compound & space group & system & theory & result & measured \\
\hline
double perovskite Ba2GdNbO6 & I4/m, no. 87 & - & revPBE & cell volume per atom 15.9 Å³/atom & volume 15.33 Å³/atom (diffraction) \\
β-BiKSe2 & - & - & revPBE+D3 & formation energy -0.83 eV per atom & - \\
antifluorite Li2Te & - & - & PBE+D3 & cell volume per atom 21.3 Å³/atom & volume 22.93 Å³/atom (diffraction) \\
AlB2-type B2Hf & - & - & vdW-DF-cx & incompressibility 260 GPa & bulk modulus 282 GPa (powder, radial X-ray diffraction under pressure) \\
Br2Mn & P-3m1, no. 164 & - & vdW-DF-cx & cell parameter a 3.806 Å; unit cell dimension c 6.269 Å & a = 3.868 Å (CdI2 type) \\
INa & Fm-3m, no. 225 & - & PBE+D3 & formation energy -1.31 eV per atom & formation enthalpy -287.8 kJ/mol, or -1.491 eV/atom (298 K) \\
413 MAX phase AlN3Ti4 & - & - & vdW-DF-cx & cell volume per atom 11.1 Å³/atom & volume 11.33 Å³/atom (diffraction) \\
chalcopyrite AgGaSe2 & - & - & r²SCAN+rVV10 & cohesive energy 3.42 eV per atom & cohesive energy 3.651 eV per atom (mass spectrometry) \\
rhombohedral AlLaO3 & - & - & GGA-PBEsol & cell volume per atom 10.8 Å³/atom & volume 11.05 Å³/atom (diffraction) \\
β-BH4K & - & - & AM05 & cell volume per atom 12.4 Å³/atom & volume 12.01 Å³/atom (diffraction) \\
BBe4 & P4/nmm, no. 129 & - & optB88-vdW & stiffness matrix element C33 304 GPa; stiffness matrix element C44 171 GPa; stiffness matrix element C66 106 GPa & - \\
CuHg(SeO3)2 & P21/c & - & HSE & calculated band gap 3.86 eV & - \\
WTe2 & Pmn21 & - & r²SCAN & cell parameter a 3.512 Å; unit-cell parameter b 6.304 Å; unit cell dimension c 15.097 Å & a = 3.496, b = 6.282, c = 14.073 Å (orthorhombic Td, earlier experimental lattice parameter, on the paper's own axes) \\
AlCl3 & C2/m & - & r²SCAN0 & cell parameter a 5.937 Å; unit-cell parameter b 10.280 Å; unit cell dimension c 6.377 Å; unit-cell angle β 107.46 deg & a = 5.914, b = 10.234, c = 6.148 Å (diffraction structure refinement, on the paper's own axes) \\
GdAs & Fm-3m & - & GGA-PBEsol & cell parameter a 5.802 Å & a = 5.864 Å \\
GeK4P4S12 & C2/c, no. 15 & - & r²SCAN & calculated minimum direct energy gap 2.54 eV & - \\
zircon-type O4SiZr & - & - & GGA-PBE & cell volume per atom 11.2 Å³/atom & volume 10.86 Å³/atom (diffraction) \\
shandite-type Co3S2Sn2 & - & - & OFR2 & compressional wave velocity v_p 5.24 km s⁻¹; speed of sound (shear) 2.92 km s⁻¹; Debye temperature (Θ_D) 390 K & - \\
Na2O3S & P-3, no. 147 & - & B3LYP & calculated band gap 6.79 eV & - \\
monazite-(Nd) (NdO4P) & - & on the r2SCAN+rVV10 structure & r²SCAN & optical permittivity ε_opt 3.32 & - \\
Ag2MoO4 & Fd-3m, no. 227 & - & r²SCAN & optical permittivity ε_opt 4.80 & - \\
Zr3Al & Pm-3m & - & rVV10 & cell volume per atom 21.3 Å³/atom & volume 21.18 Å³/atom (diffraction) \\
C & Fd-3m, no. 227 & - & MS2 & isotropic modulus of rigidity 554 GPa; aggregate Young's modulus 1191 GPa; ν (polycrystalline) 0.0741; stiffness matrix element C11 1125 GPa; stiffness matrix element C12 137 GPa; stiffness matrix element C13 137 GPa & shear modulus 540 GPa (diamond), Young's modulus 1000 GPa (diamond), Poisson's ratio 0.07 (diamond, 298 K), C11 1076.4 GPa (cubic, 298 K), C12 125 GPa (cubic, single crystal) \\
BaS5Sn2 & Pccn, no. 56 & on the r2SCAN+rVV10 structure & r²SCANh & calculated band gap 2.55 eV & BaS5Sn2 (orthorhombic): band gap 2.35 eV (single crystal, approximate value) \\